Calculated properties

[GFN1-xTB (tight binding)] Ge3Si5 (space group No. 38), -0.8% uniaxial strain along [010] (remark: without LO-TO splitting): maximum zone-center phonon frequency (no LO-TO splitting) = 436 cm⁻¹
[r2SCAN] MnCoNi6 (space group No. 25): mean density of states in a window of roughly ±0.2 eV centred on EF = 0.885 states/eV per atom, spin polarisation in the vicinity of the Fermi level = -69.34 %, max. atomic spin moment ms = 3.538 μ_B
[PBEsol] Ca2SnSb (space group No. 38), +1.6% biaxial strain in the (010) plane: unit cell dimension a = 4.290 angstrom, b = 4.655 angstrom, c lattice constant = 11.83 angstrom, mass per unit volume = 4.506 g/cc, mean nearest-neighbour (NN) spacing = 3.124 angstrom, shortest Ca–X distance (X in the first shell) = 3.205 angstrom
[PBEsol] chalcopyrite ZnSnAs2: mean atomic volume = 25 Å^3/atom; vs observed: volume 25.04 Å³/atom (diffraction)
[PBE] L21 VFe2Al, -4.5% uniaxial strain along [001] (remark: without LO-TO splitting): maximum zone-center phonon frequency (no LO-TO splitting) = 411 cm⁻¹
[PBE] Hg2SeTe (space group P-4m2), +3.6% shear strain between [110] and [001]: mean nearest-neighbour (NN) spacing = 2.763 angstrom, shortest Te–X distance (X in the first shell) = 2.841 angstrom, longest Te–X distance (X = first-shell neighbor) = 2.874 angstrom
[PBEsol] LaNi5 (space group P6/mmm), on the lattice of LaZn5: mean density of states in a window of roughly ±0.2 eV centred on EF = 1.256 states/eV per atom, spin polarisation in the vicinity of the Fermi level = -59.14 %, max. atomic spin moment ms = 0.417 μ_B
[GW (G0W0 from PBE)] ZnSnO2 (space group No. 107): calculated band gap = 2.1 eV
[LDA] MnSi (space group No. 221): mean atomic volume = 10 Å^3/atom; vs observed: MnSi (P213): volume 11.82 Å³/atom (diffraction)
[r2SCAN] Ba2RuNbO6 (space group No. 123), at 1.5 GPa: total magnetic moment per atom = 0.1 μB/atom
[PW91] Si5GeN8 (space group No. 6) (remark: doubtful: it includes the strain energy of another functional's geometry): formation enthalpy = -0.9 eV/atom
[WC] InGaAlAs3 (space group No. 8): calculated smallest valence-to-conduction band gap at the same k-point = 0.469 eV
[PBEsol] Al4GaN5 (space group No. 160): mean atomic volume = 11 Å^3/atom
[rSCAN] Pt3IrSi4 (space group No. 6): calculated band gap = 0.0 eV
[GFN1-xTB (tight binding)] 2H-SiC (space group P63mc), +2.4% uniaxial strain along [1-100]: E_strain = 7.003 meV/atom, uniaxial stress (tension positive) = 8.265 GPa
[PBEsol] RbBiO2 (space group No. 166): electron band mass = 0.33 m0
[PBEsol] KTaO3 (space group Pm-3m): electron band mass = 0.39 m0; vs observed: electron mass 0.8 m_e (perovskite, density-of-states, Seebeck coefficient)
[PBE+D3(BJ)] GaAl2N3 (space group No. 164): calculated band gap = 2.4 eV; vs observed: GaAl2N3 (alloy, P63mc): band gap 4.87 eV (film, optical transmittance and reflectance)
[PET-OMat-S (machine-learned potential)] Ti2Mo2CN (space group No. 44), +0.8% biaxial strain in the (100) plane: E_strain = 2.018 meV/atom, avg. in-plane stress (+ = tension) = 3.226 GPa
[PBE] alpha-FeSO4, +2.4% uniaxial strain along [100], other dimensions held: total magnetic moment per atom = 0.7 μB/atom
[PBE+D3(BJ)] Hg2PF (space group R3m): mean density of states in a window of roughly ±0.2 eV centred on EF = 0.214 states/eV per atom, mean carrier speed at the Fermi energy = 5.247 10⁵ m/s
[PBEsol] CrTaC2 (space group R-3m), spins ferromagnetic: formation enthalpy = -0.2 eV/atom
[PBE] Lu2ScAlO6 (space group No. 123): formation enthalpy = -3.0 eV/atom
[PBE] HfSiC2 (space group No. 156), P3m1 order with 25% unlike pairs: calculated band gap = 1.1 eV
[PBE] A-site-ordered BaLaMn2O6, spins ferromagnetic: mean density of states in a window of roughly ±0.2 eV centred on EF = 0.114 states/eV per atom, spin polarisation in the vicinity of the Fermi level = 99.86 %, max. atomic spin moment ms = 3.170 μ_B
[GFN1-xTB (tight binding)] WSSe (space group No. 187), +2.4% biaxial strain in the (0001) plane: mean atomic volume = 19 Å^3/atom
[PBE] CdHgSnTe4 (space group No. 82): calculated smallest valence-to-conduction band gap at the same k-point = 0.300 eV
[PET-OMat-S (machine-learned potential)] WMoO6 (space group No. 25): energy per atom referenced to the Pmma-ordered phase with 67% unlike pairs = -8.384 meV/atom
[MACE-MPA-0+D3(BJ) (machine-learned potential)] cubic BaZrO3 (space group Pm-3m): longitudinal wave velocity of the polycrystalline aggregate = 6.742 km s⁻¹, polycrystalline shear wave velocity = 3.838 km s⁻¹, Debye temperature ΘD from the average sound velocity = 513.0 K; vs observed: Debye temperature 544 K (from elastic constants, ultrasonic pulse echo)
[GLLB-SC] Hf2ZrTiO8 (space group No. 6), -2.4% biaxial strain in the (001) plane, other dimensions held: calculated band gap = 5.3 eV
[PBEsol] GaB5P3As3 (space group No. 156): mean density of states in a window of roughly ±0.4 eV centred on EF = 0.157 states/eV per atom
[PBEsol] Al3As2Sb (space group P3m1), on the lattice of Ga3As2Sb (remark: without LO-TO splitting): maximum zone-center phonon frequency (no LO-TO splitting) = 372 cm⁻¹